First-principles data

MnAlF5 (Cmcm) by r2SCAN+rVV10 => maximum local spin moment 4.365 Bohr magnetons [measured: MnAlF5 (phase not stated): ordered moment = 4.05 μB (for Mn, 1.2 K)]
shcherbinaite (divanadium pentoxide), manganese incorporated on the vanadium sublattice, 25% Mn-doped by r2SCAN meta-GGA (remark: doubtful) => maximum local spin moment 1.651 Bohr magnetons
trigonal PbFe₂Sr₃O₉ (P-3m1, #164) by HSE06 hybrid DFT => maximum local spin moment 3.700 Bohr magnetons
orthorhombic VAgK₂Se₄(1 0 0) surface (Fddd, #70), 4.4 Å thick film by DFT (PBEsol) => maximum local spin moment 2.278 Bohr magnetons
monoclinic copper(I) chromite (C2/m, #12) by DFT (PBEsol) => maximum local spin moment 2.661 Bohr magnetons [measured: CuCrO2 (R-3m): ordered moment = 2.8 μB (for Cr, give or take 0.2, the largest moment of an elliptical helix, at 5 K, by neutron diffraction, on a single crystal)]
triclinic Sn₂VBaF₈(0 1 0) surface (P-1, #2), 5.5 Å thick film by DFT (PBEsol) => maximum local spin moment 2.087 Bohr magnetons
monoclinic CoLi₂GeS₄ (Pc, #7) by DFT-LDA => maximum local spin moment 2.149 Bohr magnetons
monoclinic MnSbS₂Br (C2/m, #12) by DFT (PBEsol) => maximum local spin moment 4.313 Bohr magnetons
tetragonal MnTiO₄(1 0 0) surface (I-4m2, #119), 7.4 Å thick film by HSE06 hybrid DFT => maximum local spin moment 2.531 Bohr magnetons
tetragonal Fe₂MnF₈(1 1 0) surface (I-42m, #121), 10.0 Å thick film by WC (remark: not the ground state) => maximum local spin moment 4.717 Bohr magnetons
CsErS2 (R-3m), (11-20) surface, 4.0 Å film by DFT (PBEsol) => maximum local spin moment 2.776 Bohr magnetons
orthorhombic MnCaOS (Cmc2₁, #36) by HISS (remark: not the ground state) => maximum local spin moment 4.194 Bohr magnetons
trigonal Ga₃In₃P₂As₄ (P3m1, #156), neutral vacant indium site (next to 1 As and 3 P), supercell size: 48 atoms by DFT-LDA => maximum local spin moment 0.185 Bohr magnetons
monoclinic La₂Cl₅At (Pm, #6), neutral vacant lanthanum site (next to 1 At and 8 Cl), supercell size: 32 atoms by r2SCAN+rVV10 => maximum local spin moment 0.872 Bohr magnetons
rhombohedral CaLi₄Sb₂ (R-3m, #166), manganese incorporated on the lithium sublattice (11-fold site), site fraction 1/28 by HSE06+SOC => maximum local spin moment 4.304 Bohr magnetons, magnitude of the largest atomic orbital magnetic moment 0.021 Bohr magnetons
tetragonal CrHf₂N₃(0 0 1) surface (I4/mmm, #139), 19.7 Å thick film by HSEsol => maximum local spin moment 3.037 Bohr magnetons
cubic MnKRbF₆(1 1 0) surface (F-43m, #216), 5.9 Å thick film by r2SCAN+rVV10 => maximum local spin moment 2.554 Bohr magnetons
MnSb4Se7 (C2/m) by HSE06 hybrid DFT (remark: not the ground state) => maximum local spin moment 4.486 Bohr magnetons
GdCuOSe (P4/nmm) by vdW-DF2 => maximum local spin moment 6.731 Bohr magnetons
K2MnGeF6 (R-3), Al substituting for Ge, 1 in 4 by r2SCAN meta-GGA => maximum local spin moment 4.398 Bohr magnetons
orthorhombic WMnGa₂O₈ (Cmmm, #65) by r2SCAN+rVV10 => maximum local spin moment 2.600 Bohr magnetons
MnGa2O4 (I-4) by r2SCAN meta-GGA => maximum local spin moment 4.244 Bohr magnetons [measured: MnGa2O4 (spinel, Fd-3m): ordered moment = 3.6 μB (for Mn, Mn2+ on tetrahedral A sites, neutron diffraction)]
orthorhombic TiWHf₂O₈(0 1 0) surface (Cmm2, #35), 10.1 Å thick film by HSE06 hybrid DFT => maximum local spin moment 0.632 Bohr magnetons
VHfTaO6 (P42nm), (100) surface, 9.5 Å film by r2SCAN meta-GGA => maximum local spin moment 1.586 Bohr magnetons
monoclinic CuMgKS₂ (P2/c, #13), neutral vacant magnesium site, supercell size: 40 atoms by r2SCAN meta-GGA => maximum local spin moment 0.297 Bohr magnetons
monoclinic VScP₂O₈ (C2/m, #12) by revPBE0 => maximum local spin moment 1.879 Bohr magnetons
monoclinic BiMnCuSe₃(0 1 0) surface (P2₁/m, #11), 3.9 Å thick film by r2SCAN meta-GGA (remark: not the ground state) => maximum local spin moment 4.415 Bohr magnetons
orthorhombic MnHf₃N(1 1 0) surface (Cmcm, #63), 6.2 Å thick film by HISS => maximum local spin moment 4.527 Bohr magnetons
PtVSe₄, 2D slab by DFT (PBEsol) (remark: doubtful: the moment doesn't fit the electron count, so bands are partly filled on this k-mesh) => maximum local spin moment 0.916 Bohr magnetons
monoclinic CrTl₂AgCl₆(0 1 0) surface (C2/m, #12), 10.3 Å thick film by HISS => maximum local spin moment 2.850 Bohr magnetons
trigonal Mo₂FeKO₈(10-10) surface (P-3m1, #164), 14.8 Å thick film by r2SCAN meta-GGA (remark: doubtful: two programs disagree under PBEsol) => maximum local spin moment 4.068 Bohr magnetons
KRuO3 (P21/c) by DFT (PBEsol) (remark: doubtful: the cell isn't fully relaxed) => maximum local spin moment 0.110 Bohr magnetons